Calculated properties

- GeSiO4 (Cmmm), +3% uniaxial strain along [010], other dimensions held: revPBE calculated E_g 2.79 eV
- zinc blende beryllium selenide: HSE06@PBE calculated E_g 3.45 eV; vs measured: band gap = 4.0 eV
- MgPb (#51), +1% uniaxial strain along [010]: PBE (remark: doubtful) strain energy E_s 0.264 meV/atom
- SnSi₅ (#156): LDA elastic stiffness coefficient c44 44.86 GPa, ν (Hill average) 0.263, theoretical Vickers hardness (H_v, empirical model) 6.918 GPa, polycrystalline longitudinal sound velocity 6.598 km/s, transverse wave speed c_T in a polycrystalline solid 3.743 km/s, Debye temperature from elastic wave velocities 442.6 K
- ordered Ga₀.₅Al₀.₅N (#141): revPBE (remark: doubtful: it includes the strain energy of another functional's geometry) formation energy -0.41 eV atom⁻¹
- Cd₃Be₃SSe₅ (#156): PBE elastic stiffness coefficient c33 136.0 GPa, elastic stiffness coefficient c44 18.19 GPa, ν (Hill average) 0.319, polycrystalline longitudinal sound velocity 4.208 km/s, transverse wave speed c_T in a polycrystalline solid 2.170 km/s, Debye temperature from elastic wave velocities 255.9 K
- Pb₂SnTiO₆ (#25): MACE-MPA-0 (machine-learned potential) average volume per atom 13.7 Å³ per atom
- tungsten digermanide (WGe₂) (#139), -0.75% uniaxial strain along [001]: r2SCAN DOS within ~0.2 eV of E_F 0.199 states/eV per atom, average Fermi velocity 4.737 10⁵ m/s
- cubic boron nitride, +2% biaxial strain in the (001) plane, other dimensions held: PBE static dielectric constant ε_0 7.2; vs measured: unstrained BN (zincblende, F-43m): static permittivity = 7.1
- Mo2Ti2Si3Ge (Pm), -0.5% biaxial strain in the (001) plane: PBEsol DOS within ~0.2 eV of E_F 0.464 states/eV per atom, strain energy E_s 0.397 meV/atom, mean in-plane normal stress in the tension-positive convention -0.973 GPa
- HfZrCrN₃ (#44): PBEsol (remark: doubtful) largest Cr–ligand distance in the first coordination shell 1.769 Å
- NiRu (P4/mmm), on the lattice of NiFe: LDA DOS within ~0.2 eV of E_F 1.162 states/eV per atom, average Fermi velocity 4.220 10⁵ m/s, highest spin magnetic moment among all atomic sites 0.000 μ_B
- SnPtSe4 (P2/m): PBE+D3(BJ) formation energy -0.39 eV atom⁻¹
- Rb₂Gd₂Ti₃O₁₀ (#139): PBE+U highest spin magnetic moment among all atomic sites 6.840 μ_B
- AgAsPCl (#6), at 1.5 GPa: PET-OMat-S (machine-learned potential) (remark: doubtful: it relaxed to a cell whose proportions differ from the given one's by over 8%) average volume per atom 20.1 Å³ per atom
- In5P2As3 (R3m), -0.75% biaxial strain in the (11-20) plane: PBEsol lattice strain Δd/d_0 of the (11-20) planes 0.574 %
- MnFe₂Si (#225), +1% uniaxial strain along [111]: LDA calculated E_g 0.00 eV
- MnFePtCo (Pmmm): rSCAN average volume per atom 13.2 Å³ per atom
- Ru (Fm-3m): SevenNet-l3i5 (machine-learned potential) average volume per atom 14.0 Å³ per atom; vs measured: Ru (P63/mmc): volume = 13.57 Å³/atom (diffraction)
- ordered Hf₀.₅Ti₀.₅SnO₄ (#12): PBEsol average volume per atom 11.8 Å³ per atom
- ZrNb₅N₆ (#155): PET-MAD-S 1.6 (machine-learned potential) average volume per atom 10.9 Å³ per atom
- MoV₃O₈ (#12): vdW-DF-C09 magnetization M 0.38 Bohr magnetons per atom
- Si7C (P-43m), +2% uniaxial strain along [001]: PBE average volume per atom 17.7 Å³ per atom
- cubic perovskite strontium titanium oxide, at 4.5 GPa: TASK conduction-band effective mass 0.63 mₑ; vs measured: SrTiO3 (Pm-3m): electron mass = 1.3 m_e (density-of-states, degenerate n-type, Schottky barrier tunnelling)
- NiGa2S4 (C2/m): TPSS calculated E_g 0.35 eV; vs measured: NiGa2S4 (trigonal layered, P-3m1): optical gap = 1.5 eV (single crystal, reflectance with Kramers-Kronig analysis)
- Mg₂Zn₄SSe₅ (#156): MACE-MPA-0+D3(BJ) (machine-learned potential) bulk modulus B_0 60 GPa
- ZnB₄Ge (#47): r2SCAN average volume per atom 9.7 Å³ per atom
- ordered LiTa₀.₅Nb₀.₅O₃ (#146), +3% shear strain between [1-100] and [11-20]: PBE orientationally averaged effective hole mass (harmonic average) 1.924 mₑ
- Mn₂SbPSe₆, two-dimensional crystal: PBE (remark: doubtful) work function Φ 4.93 eV
- YSc2In2N5 (R3m), +1.5% uniaxial strain along [11-20], other dimensions held: PBEsol mean nearest-neighbor separation 2.289 Å, shortest Sc–X distance (X in the first shell) 2.252 Å, largest Sc–ligand distance in the first coordination shell 2.324 Å
- CdSn2ZnO4 (Pmm2), at 3 GPa: PBE+D3(BJ) DOS within ~0.2 eV of E_F 0.117 states/eV per atom
- Cd₆TeS₃Se₂ (#8): r2SCAN+D4 conduction-band effective mass 0.12 mₑ